First-principles data

| Compound | Symmetry | System | expt. | Theory | Remark | Result |
|---|---|---|---|---|---|---|
| ThAu2Al2 | P4/nmm, no. 129 | +0.75% biaxial strain in the (110) plane | - | PET-OMat-S (machine-learned potential) | without LO-TO splitting | highest-frequency Γ mode without LO–TO splitting 326 cm-1 |
| Hf2ZrSSe5 | P3m1, no. 156 | +1.6% biaxial strain in the (0001) plane, other dimensions held | - | PBE+D3(BJ) | - | minimum optical phonon frequency ω_min at the Γ point (imaginary modes negative) 18.85 cm-1 |
| Ca3Cr2O7 | Cmc2_1, no. 36 | - | - | PBE+U | - | lattice parameter a 19.21 Å; unit-cell edge length b 5.412 Å; cell length c 5.408 Å |
| CoFe | Amm2, no. 38 | - | CoFe (CuZn type, Pm-3m): ordered moment 3 μB (for Fe, ordered state) | PBEsol | - | density of states within about 0.2 eV of the Fermi energy 0.876 states/eV per atom; spin polarisation in the vicinity of the Fermi level -62.72 %; maximum atom-resolved spin moment 2.694 Bohr magnetons |
| HfSnSi2O8 | Immm, no. 71 | - | - | PBE+U | - | orientationally averaged effective hole mass (harmonic average) 1.573 mₑ |
| Ga2PSb | P-4m2, no. 115 | on the lattice of Ga2AsSb | - | optB88-vdW | - | minimum optical phonon frequency ω_min at the Γ point (imaginary modes negative) 73.56 cm-1 |
| CsGaOSe | Pmm2 | at 0.5 GPa | - | PBEsol | - | lattice parameter a 3.396 Å; unit-cell edge length b 4.011 Å; cell length c 7.246 Å; mass density 5.008 g/cm³; average nearest-neighbor distance ⟨dNN⟩ 2.281 Å; min. Se–1NN distance 2.420 Å |
| HfZrN2 | P-6m2, no. 187 | - | - | PBE | doubtful | average electron speed at the Fermi level 4.830 10⁵ m/s |
| NbZrTi2Si4 | Pmmm, no. 47 | - | - | PBE+rVV10L | doubtful: it includes the strain energy of another functional's geometry | ΔEf -0.49 eV per atom |
| In4PAs3 | R3m, no. 160 | at 1 GPa | - | PBEsol | - | lattice parameter a 4.248 Å; cell length c 41.58 Å; mass density 5.482 g/cm³; average nearest-neighbor distance ⟨dNN⟩ 2.588 Å; min. In–1NN distance 2.539 Å; distance from In to its farthest first-shell neighbor 2.623 Å |
| LaPrV2O6 | P4/mmm, no. 123 | - | - | PBE | doubtful | net spin moment 0.43 μB/atom |
| PdNi3Si4 | Pm, no. 6 | +2.25% biaxial strain in the (100) plane | - | PET-OMat-S (machine-learned potential) | - | V/N 13.1 Å³/atom |
| Cs2MnSe2 | Ibam | on the lattice of Cs2MnTe2 | - | PBEsol | - | net spin moment 1.00 μB/atom |
| Mg2Bi | Fm-3m, no. 225 | - | - | r2SCAN | - | V/N 29.5 Å³/atom |
| SnSiC2 | P6_3mc, no. 186 | - | - | r2SCAN | doubtful: it includes the strain energy of another functional's geometry | ΔEf 0.34 eV per atom |
| Zr2Ni | I4/mcm, no. 140 | - | formation enthalpy -112 kJ/mol, or -0.386 eV/atom (powder, calorimetry) | PBEsol | - | ΔEf -0.35 eV per atom |
| TiMoN2 | P-3m1, no. 164 | - | - | PET-OMat-S (machine-learned potential) | - | K0 299 GPa |
| Mg4ZnO5 | I4/m | - | - | PBE | doubtful | orientationally averaged effective hole mass (harmonic average) 2.520 mₑ |
| HfSn2S4Se2 | - | two-dimensional structure, +2.4% biaxial strain in its plane | - | PBE | doubtful | conduction band minimum below the vacuum level 5.79 eV |
| FeScO3 | R32 | at 4 GPa | - | HSE06 | - | calculated VBM–CBM gap 4.05 eV |
| Ga3Al3PAs5 | P3m1, no. 156 | - | - | r2SCAN | - | minimum optical phonon frequency ω_min at the Γ point (imaginary modes negative) 42.12 cm-1 |
| LaYSe3 | P3m1, no. 156 | - | - | HSE06@PBE | - | calculated VBM–CBM gap 2.44 eV |
| WPCl | P-6m2, no. 187 | at 1 GPa | - | LDA (VWN) | - | calculated VBM–CBM gap 0.00 eV |
| YLuTa2O8 | C2, no. 5 | -2.4% biaxial strain in the (001) plane | - | r2SCAN | - | orientationally averaged effective hole mass (harmonic average) 1.813 mₑ; strain energy Es 12.81 meV atom⁻¹; direction-averaged in-plane stress σip (positive for tension) -6.964 GPa |